Simulation summary

r2SCAN gives ZnCd4SSe4 [#44] (remark: without LO-TO splitting) a highest optical phonon frequency at Γ of 270 1/cm.
CHGNet 0.3.0 (machine-learned potential) gives baddeleyite titanium dioxide (remark: without LO-TO splitting) a highest optical phonon frequency at Γ of 725 1/cm. Experimentally, TiO2 (rutile, P42/mnm) has a highest zone-centre phonon of 826 cm⁻¹ (Raman-active B2g mode).
rVV10 gives ZrMoSe4 (zirconium molybdenum selenide) [#59] (remark: without LO-TO splitting) a highest optical phonon frequency at Γ of 272 1/cm.
SevenNet-0 (machine-learned potential) gives SrTeF6 [#225] (remark: without LO-TO splitting) a highest optical phonon frequency at Γ of 526 1/cm.
PET-OMat-S (machine-learned potential) gives Ge5C [#156] (remark: without LO-TO splitting) a highest optical phonon frequency at Γ of 593 1/cm.
AM05 predicts that MgPtAs [F-43m] (remark: without LO-TO splitting) has a highest optical phonon frequency at Γ of 267 1/cm.
r2SCAN gives Rb2ClBr [P4/mmm] (remark: without LO-TO splitting) a highest optical phonon frequency at Γ of 108 1/cm.
PET-MAD-S 1.6 (machine-learned potential) predicts that stannite Ag2CdGeSe4 [#121] (remark: without LO-TO splitting) has a highest optical phonon frequency at Γ of 260 1/cm.
r2SCAN predicts that ScAlO3 [P21/m] (remark: without LO-TO splitting) has a highest optical phonon frequency at Γ of 812 1/cm.
HSE06 predicts that Pt5SiAs [#123] (remark: without LO-TO splitting) has a highest optical phonon frequency at Γ of 252 1/cm.
GAM predicts that Ga5P2AsSb2 [#119] (remark: without LO-TO splitting) has a highest optical phonon frequency at Γ of 329 1/cm.
r2SCAN gives FeNiCu2 intermetallic [#99] (remark: without LO-TO splitting) a highest optical phonon frequency at Γ of 283 1/cm.
r2SCAN predicts that Al2B3N5 [#160] (remark: without LO-TO splitting) has a highest optical phonon frequency at Γ of 1225 1/cm.
PET-OMat-S (machine-learned potential) predicts that Ag4CuAl5 intermetallic [#123] (remark: without LO-TO splitting) has a highest optical phonon frequency at Γ of 239 1/cm.
HSE06 predicts that MnCo intermetallic [#221] (remark: doubtful; without LO-TO splitting) has a highest optical phonon frequency at Γ of 246 1/cm.
PBEsol gives LaPdMnGe2 (lanthanum palladium manganese germanide) [#119] (pressure: 5 GPa) (remark: without LO-TO splitting) a highest optical phonon frequency at Γ of 249 1/cm.
r2SCAN gives HfSnGe2O8 [P2/m] (remark: without LO-TO splitting) a highest optical phonon frequency at Γ of 819 1/cm.
HSE06 predicts that ScAu5 intermetallic [#189] (remark: without LO-TO splitting) has a highest optical phonon frequency at Γ of 199 1/cm.
r2SCAN gives In2AlSb3 (indium aluminum antimonide) [#8] (remark: without LO-TO splitting) a highest optical phonon frequency at Γ of 230 1/cm.
SevenNet-0 (machine-learned potential) gives Li2NbPO6 [#148] (remark: without LO-TO splitting) a highest optical phonon frequency at Γ of 913 1/cm.
r2SCAN predicts that RbClF6 [R-3m] (remark: without LO-TO splitting) has a highest optical phonon frequency at Γ of 584 1/cm.
PET-OMat-S (machine-learned potential) gives V4NiZn intermetallic [#123] (remark: without LO-TO splitting) a highest optical phonon frequency at Γ of 282 1/cm.
SG4 predicts that BaSrZn2In2 intermetallic [#164] (remark: without LO-TO splitting) has a highest optical phonon frequency at Γ of 153 1/cm.
PET-MAD-S 1.6 (machine-learned potential) predicts that β-WB [Cmcm] (+1% uniaxial strain along [001]) (remark: without LO-TO splitting) has a highest optical phonon frequency at Γ of 632 1/cm.
PBEsol gives MgNbPt2 intermetallic [#123] (remark: without LO-TO splitting) a highest optical phonon frequency at Γ of 302 1/cm.
PBEsol predicts that gallium arsenide (uniaxial strain ∥ [111]: +3.6%) (remark: without LO-TO splitting) has a highest optical phonon frequency at Γ of 260 1/cm. As measured, unstrained GaAs (F-43m) has a highest zone-centre phonon of 269 cm⁻¹ (far-infrared ellipsometry).
r2SCAN predicts that w-boron nitride [#186] (+2.25% shear deformation between [11-20] and [1-100]) (remark: without LO-TO splitting) has a highest optical phonon frequency at Γ of 1146 1/cm. Measurements on unstrained BN (hexagonal, AA' stacking, P63/mmc) find a highest zone-centre phonon of 1367 cm⁻¹ (infrared spectroscopy).
r2SCAN gives Ag2GaAlO4 [P-3m1] (remark: without LO-TO splitting) a highest optical phonon frequency at Γ of 743 1/cm.
SevenNet-l3i5 (machine-learned potential) predicts that MgSnAsSb [#160] (remark: without LO-TO splitting) has a highest optical phonon frequency at Γ of 259 1/cm.
HSE06 gives vanadium tetraphosphide [#15] (remark: without LO-TO splitting) a highest optical phonon frequency at Γ of 520 1/cm.
PET-OMat-S (machine-learned potential) gives ZrNb2Mo intermetallic [#123] (remark: without LO-TO splitting) a highest optical phonon frequency at Γ of 224 1/cm.
HSE06 predicts that TiMoInC (titanium molybdenum indium carbide) [#186] (remark: without LO-TO splitting) has a highest optical phonon frequency at Γ of 680 1/cm.